Computed values

With r2SCAN, we obtain for Ti5Nb (Amm2) a lattice constant a of 4.439 Å, a lattice constant b of 3.250 Å, a lattice constant c of 14.48 Å, a density of 5.281 g/cm³, a mean distance to the nearest neighbour of 2.800 Å and a shortest distance between two atoms of 2.790 Å. With r2SCAN, we obtain for Ag substituting for Pd in Au2PdSn (I-4m2) (1 in 8) a lattice constant a of 4.139 Å, a lattice constant c of 8.402 Å, a mean distance from the doped site to its 12 nearest neighbours of 2.965 Å and a change in volume per atom of 0.749 %. With r2SCAN, we obtain for monoclinic Al₂Ti₂GeO₉ (C2/m) a lattice constant a of 14.91 Å, a lattice constant b of 5.662 Å, a lattice constant c of 7.263 Å and a β of the conventional cell of 111.4 °. Calculations on a Ca substitutional on Ti in C15 TiCr₂ (1 out of 8) with r2SCAN yield a lattice constant a of 6.882 Å, a mean distance from the doped site to its 16 nearest neighbours of 2.933 Å and a change in volume per atom of 2.602 %. Calculations on a Sb substitutional on Ta in trigonal Ba₃LaTa₂O₉ (barium lanthanum tantalum oxide) (P3̄m1) (1 out of 6) with r2SCAN yield a lattice constant a of 6.077 Å, a lattice constant c of 7.412 Å, a mean distance from the doped site to its 6 nearest neighbours of 2.277 Å and a change in volume per atom of 1.726 %. Calculations on a (110) slab of Ru₂AuAl₃ intermetallic (thickness: approx. 11 Å, indexing: ordered cell) with PBEsol yield a lattice constant a of 4.341 Å, a lattice constant b of 8.865 Å, a mean distance to the nearest neighbour of 2.539 Å and a height between the outermost atoms of 8.921 Å. Calculations on rhombohedral PdCo₂RhO₆ (palladium cobalt rhodium oxide) (R3) with r2SCAN yield a lattice constant a of 5.025 Å, a lattice constant c of 13.67 Å, a density of 7.052 g/cm³, a mean distance to the nearest neighbour of 1.944 Å and a mean distance from Co to its 6 nearest neighbours of 1.986 Å. In experiments on ScAl3 (Pm-3m), a = 4.103 Å (L12 ordered cubic, 300 K). With r2SCAN, we obtain for L12 ScAl₃ a lattice constant a of 4.085 Å. Measurements on VMoO5 (P4/n) find a = 6.608, c = 4.265 Å (diffraction). With PBEsol, we obtain for tetragonal VMoO₅ (vanadium molybdenum oxide) (P4/n) a lattice constant a of 6.595 Å, a lattice constant c of 4.372 Å, a density of 3.962 g/cm³, a mean distance to the nearest neighbour of 1.726 Å and a mean distance from Mo to its 4 nearest neighbours of 1.774 Å. Calculations on Cu substituting for Si in FeSi (Pm-3m) (1 in 16) with r2SCAN yield a lattice constant a of 2.729 Å, a mean distance from the doped site to its 8 nearest neighbours of 2.421 Å and a change in volume per atom of 0.195 %. With PBEsol, we obtain for hexagonal DyZnAl intermetallic (P6̄2m) a lattice constant a of 6.998 Å, a lattice constant c of 4.181 Å, a density of 7.160 g/cm³, a mean distance to the nearest neighbour of 2.773 Å and a mean distance from Dy to its 15 nearest neighbours of 3.256 Å. Calculations on a Zr substitutional on La in orthorhombic LaPd intermetallic (Pnma) (doped with 25% zirconium) with r2SCAN yield a lattice constant a of 7.194 Å, a lattice constant b of 4.711 Å, a lattice constant c of 5.618 Å, a mean distance from the doped site to its 7 nearest neighbours of 2.884 Å and a change in volume per atom of -6.939 %. With r2SCAN, we obtain for a P substitutional on S (site 4 of 5) in rhombohedral MgZn₅S₅Se (R3m) (1 out of 20) a lattice constant a of 3.867 Å, a lattice constant c of 57.41 Å, a mean distance from the doped site to its 4 nearest neighbours of 2.423 Å and a change in volume per atom of 0.310 %. Calculations on a Hf substitutional on Zr (8-fold site) in hexagonal Zr₅Pb₃ intermetallic (P6₃/mcm) (doped with 10% hafnium) with r2SCAN yield a lattice constant a of 8.611 Å, a lattice constant c of 5.864 Å, a mean distance from the doped site to its 8 nearest neighbours of 3.004 Å and a change in volume per atom of -0.439 %. Calculations on cubic AlNbO₄ (aluminum niobium oxide) (F4̄3m) with r2SCAN yield a lattice constant a of 8.273 Å. Calculations on a Cu substitutional on Al (site 2 of 2) in D022 NbAl₃ (1 out of 27) with r2SCAN yield a lattice constant a of 3.817 Å, a lattice constant c of 8.623 Å, a mean distance from the doped site to its 12 nearest neighbours of 2.775 Å and a change in volume per atom of -0.362 %. Calculations on Fe substituting for Co in Co2AlSi2 (P-3m1) (1 in 18) with r2SCAN yield a lattice constant a of 3.894 Å, a lattice constant c of 4.587 Å, a mean distance from the doped site to its 11 nearest neighbours of 2.444 Å and a change in volume per atom of 0.085 %. Measurements on SrB6 (Pm-3m) find a = 4.193 Å. With r2SCAN, we obtain for cubic SrB₆ (strontium boride) (Pm3̄m) a lattice constant a of 4.191 Å. Calculations on monoclinic Ca₂RhF₈ (calcium rhodium fluoride) (C2/m) with HSE06 yield a lattice constant a of 9.616 Å, a lattice constant b of 7.303 Å, a lattice constant c of 4.537 Å, a density of 3.706 g/cm³, a mean distance to the nearest neighbour of 2.017 Å and a β of the conventional cell of 109.5 °. With r2SCAN, we obtain for In substituting for Ge in GeS2 (I-42d) (1 in 16) a lattice constant a of 5.656 Å, a lattice constant c of 9.135 Å, a mean distance from the doped site to its 4 nearest neighbours of 2.462 Å and a change in volume per atom of 0.480 %. Calculations on tetragonal Ta₃Ru₂Al intermetallic (P4/mmm) with r2SCAN yield a lattice constant a of 2.987 Å and a lattice constant c of 10.92 Å. Calculations on MgLa3Pt2AuIn2 (Amm2) with r2SCAN yield a lattice constant a of 4.225 Å, a lattice constant b of 13.40 Å, a lattice constant c of 7.714 Å, a density of 9.564 g/cm³, a mean distance to the nearest neighbour of 2.946 Å and a shortest distance between two atoms of 2.746 Å. With PBEsol, we obtain for rhombohedral Mn₃GaN (manganese gallium nitride) (R3̄m) a lattice constant a of 5.265 Å and a lattice constant c of 6.447 Å. Calculations on monoclinic ScZrFeGe₂ (scandium zirconium iron germanide) (C2/m) with r2SCAN yield a lattice constant a of 10.02 Å, a lattice constant b of 3.971 Å, a lattice constant c of 9.649 Å, a density of 6.660 g/cm³, a mean distance to the nearest neighbour of 2.492 Å and a β of the conventional cell of 118.8 °. Calculations on In substituting for Si (next to 4 Ni) in VNiSi (P3m1) (1 in 12) with r2SCAN yield a lattice constant a of 3.832 Å, a lattice constant c of 9.775 Å, a mean distance from the doped site to its 4 nearest neighbours of 2.485 Å and a change in volume per atom of 2.098 %. As measured, Rb2AgPS4 (P-1) has a = 6.6, b = 6.856, c = 10.943 Å (on the paper's own axes). Calculations on Rb2AgPS4 (P-1) with r2SCAN yield a lattice constant a of 6.678 Å, a lattice constant b of 6.930 Å and a lattice constant c of 11.02 Å. With HSE06, we obtain for tetragonal SrNbNO₂ (I4cm) a lattice constant a of 5.562 Å, a lattice constant c of 8.625 Å, a density of 5.639 g/cm³, a mean distance to the nearest neighbour of 2.039 Å and a shortest distance between two atoms of 1.807 Å. With r2SCAN, we obtain for orthorhombic In₃Ga₂PSb₄ (Imm2) a lattice constant a of 4.408 Å, a lattice constant b of 4.422 Å and a lattice constant c of 31.42 Å. With r2SCAN+D3(BJ), we obtain for an I substitutional on S in β-GaS (1 out of 16) a lattice constant a of 3.606 Å, a mean distance from the doped site to its 3 nearest neighbours of 2.812 Å and a change in volume per atom of 2.874 %. Calculations on an Au substitutional on Cu in tetragonal Ir₄Cu intermetallic (I4/m) (1 out of 8) with r2SCAN yield a lattice constant a of 6.027 Å, a lattice constant c of 3.823 Å, a mean distance from the doped site to its 12 nearest neighbours of 2.743 Å and a change in volume per atom of 0.960 %. Calculations on Ta substituting for Nb in VNbO4 (Pmma) (1 in 4) with r2SCAN yield a lattice constant a of 3.931 Å, a lattice constant b of 6.218 Å, a lattice constant c of 8.794 Å, a mean distance from the doped site to its 5 nearest neighbours of 1.946 Å and a change in volume per atom of 0.127 %. Calculations on RuCoNiAl3 (P3m1) with r2SCAN yield a lattice constant a of 4.088 Å and a lattice constant c of 5.017 Å.